Benchmark for Rh3Bi2Se2 (C2/m)

### Debye temperature
| source | value | notes |
|---|---|---|
| r²SCAN | 196 K | calculated |
| experiment | 194 K | polycrystal, calorimetric, relaxation calorimetry |

### Plasma energy
| source | value | notes |
|---|---|---|
| r²SCAN | 2.23 eV | calculated |
| experiment | 3.47 eV | single crystal, in the basal plane, 295 K |